Simulation summary

Ti<sub>2</sub>InC (space group No. 194), (11-20) surface plane, 7.8 Å film by PBE => work function 3.3 eV
Ge<sub>3</sub>C (space group No. 8), As atom occupying a Ge lattice site (As<sub>Ge</sub>) (site 1 of 12), 1 in 36 by MACE-MPA-0 (machine-learned potential) => substitution energy 0.7 eV
WMoSTe3 (space group Pmc21), sheet, 1 layer by HSE06@PBE => calculated band gap 1.6 eV
Cd2V2O7 (space group C2/m), (110) surface, 16.6 Å film by vdW-DF (remark: doubtful: it includes the strain energy of another functional's geometry) => surface energy 0.5 J/m2
CoNi<sub>3</sub>Si<sub>4</sub> (space group No. 146) by PBEsol => density of states within about 0.4 eV of the Fermi level 0.318 states/eV per atom
InGaAlAs3 (space group P3m1), (11-20) surface, 6.2 Å film by HSEsol => ionization energy 5.6 eV
CoCu (space group No. 187), (11-20) surface plane, 8.6 Å film by PW91 => net magnetic moment 0.8 μB/atom
WMoO<sub>4</sub> (space group No. 187), neutral vacancy on the Mo sublattice (V<sub>Mo</sub>), 24-atom cell, from the pure elements by r2SCAN (remark: doubtful: it includes the strain energy of another functional's geometry) => formation energy 6.4 eV
Ga<sub>4</sub>AlP<sub>5</sub>, (100) slab, about 9 Å thick ({310} on the underlying cubic axes), with In for the outermost Ga by PBE+D3 => calculated smallest direct gap 1.499 eV
HfZrO<sub>4</sub> (space group No. 4) by PBEsol => calculated smallest direct gap 4.143 eV
TaVO<sub>5</sub> (space group No. 31), (100) surface plane, 5.6 Å film by HSEsol => calculated smallest direct gap 3.185 eV
chalcopyrite AgGaS<sub>2</sub> (space group No. 122) by r2SCAN+D4 => calculated band gap 1.6 eV; vs measured: band gap 2.7 eV (77 K, photoluminescence excitation)